1. VMo2S4 (C2/m): MS-PBEl magnetic moment per atom 0.4 μB per atom
2. Mo2FeB2 (P4/mbm), +2.4% isotropic strain within the (110) plane: r2SCAN+rVV10 magnetic moment per atom 0.5 μB per atom
3. Fe4Ga3Ge (P4/mmm): PBEsol magnetic moment per atom 0.2 μB per atom
4. SrPdFeAs2 (F222): WC magnetic moment per atom 0.0 μB per atom
5. Mn2Au5 (C2/m), AFM, alternating (010) planes: PBEsol magnetic moment per atom 0.0 μB per atom
6. UCo5Si3 (P4/mmm), +1.5% isotropic strain within the (001) plane: r2SCAN-L magnetic moment per atom 0.8 μB per atom
7. Co2Ag3Al3 (P4/mmm), under 7.5 GPa pressure: LDA magnetic moment per atom 0.0 μB per atom
8. TiBi2FeO6 (R-3): LAK magnetic moment per atom 0.4 μB per atom
9. BaMoSe3 (P63/mmc): HSE06 magnetic moment per atom 0.3 μB per atom
10. MnPt15 (Pm-3m): r2SCAN magnetic moment per atom 0.2 μB per atom
11. HgVF6 (R-3): GAM magnetic moment per atom 0.1 μB per atom
12. USSe (Pnma): PBEsol+SOC magnetic moment per atom 0.5 μB per atom [measured: saturation moment per atom 0.3633 μB (2 K, SQUID magnetometry)]